- HgTe (P3221), -2.4% uniaxial strain along [0001]: HSE06 average volume per atom 33.1 Å^3/atom; vs experimental value: unstrained HgTe (F-43m): volume = 34.01 Å³/atom (diffraction)
- NaLi2WF6 (R-3): SevenNet-l3i5 (machine-learned potential) min. optical phonon freq. at Γ (imag. as negative) 88.94 cm^-1
- ZnCdHg3S2Te3 (Pm), +1% biaxial strain in the (001) plane: MACE-MPA-0 (machine-learned potential) strain energy 1.466 meV/atom, half-trace of the in-plane stress tensor (compression negative) 0.742 GPa
- A-type yttrium(III) oxide (P-3m1): HSE06 unit-cell parameter a 3.644 Å, unit cell dimension c 5.840 Å, ρ 5.583 g/cm^3, average nearest-neighbor distance 2.263 Å, minimum first-shell coordination distance d_min of O 2.189 Å, distance from O to its farthest first-shell neighbor 2.560 Å; vs experimental value: Y2O3 (cubic, Ia-3): density = 5.03 g/cm³ (X-ray density)
- BaLaMn2S5 (P4/mmm), -0.75% biaxial strain in the (001) plane: PBEsol (remark: doubtful) strain energy 1.353 meV/atom
- TiNi4Al3 (I4/mmm): BEEF-vdW ΔEf -0.64 eV/atom
- CeCoGeH (P4/nmm), -2.4% biaxial strain in the (110) plane, other dimensions held: r²SCAN (remark: doubtful: the average over energy may be far from the value at the Fermi level itself, and can even change the other way) average DOS within approximately ±0.2 eV of the Fermi level 0.851 states/eV per atom
- Cd2Hg4S3Se3 (P3m1): r²SCAN Voigt–Reuss–Hill shear modulus 14.48 GPa, Young's modulus E in the Hill approximation 39.87 GPa, C11 75.03 GPa, C12 47.76 GPa, C13 39.02 GPa, C33 85.03 GPa
- LaIrSi (P213): r²SCAN average volume per atom 22.0 Å^3/atom; vs experimental value: volume = 21.47 Å³/atom (diffraction)
- Pb4SnSe2Te3 (R3m): BEEF-vdW (remark: doubtful: it includes the strain energy of another functional's geometry) ΔEf -0.45 eV/atom
- MnCo2Ge (Fm-3m), +1.5% biaxial strain in the (001) plane: HSE06 average volume per atom 12.1 Å^3/atom
- Ge4Se3Te (Pm), +1.6% uniaxial strain along [010], other dimensions held: optPBE-vdW reciprocal of the direction-averaged inverse hole effective mass 0.552 m_e, strain energy 1.302 meV/atom, applied uniaxial stress (σ > 0 for tension) 1.056 GPa
- MgLa2TiO6 (R-3): HSE06 ΔEf -3.45 eV/atom
- In4PAs2Sb (I-4): r2SCAN50 calculated band-gap energy 2.42 eV
- Sc2GeO5 (C2/c), +2% uniaxial strain along [010]: SG4 effective mass of electrons 0.81 m_e
- CZGS (Aem2): PBEsol+D3 (remark: doubtful) reciprocal of the direction-averaged inverse hole effective mass 0.614 m_e
- Sc2Hf5ZrN8 (I4/mmm), at 2 GPa: PBEsol average volume per atom 11.2 Å^3/atom
- InAlPAs (P3m1), +3% uniaxial strain along [1-100]: PET-OMAD-S+D3(BJ) (machine-learned potential) average volume per atom 23.6 Å^3/atom
- Mo2VSe2Te4 (P3m1), -1% biaxial strain in the (0001) plane: vdW-DF2 total magnetic moment per atom 0.12 μB per atom
- KNaPH (P3m1), -1.5% uniaxial strain along [11-20]: PBEsol average volume per atom 22.0 Å^3/atom
- Ti2SiCrC4 (P3m1), on the lattice of Ti2SiMoC4: LDA average DOS within approximately ±0.2 eV of the Fermi level 0.302 states/eV per atom, near-EF spin polarization -3.62 %, largest local magnetic moment (spin contribution) 1.576 μ_B
- Ag2CdSnTe4 (I-42m), -2% uniaxial strain along [001]: r²SCAN (remark: doubtful: the gap is so narrow that the bands may be crossed or inverted) calculated smallest direct gap 0.141 eV
- Cu3Nb2S8 (P-3m1): rVV10 total magnetic moment per atom 0.17 μB per atom
- Sc5Ge3 (P6_3/mcm), +3% biaxial strain in the (0001) plane, other dimensions held: r²SCAN (remark: doubtful) strain energy 27.50 meV/atom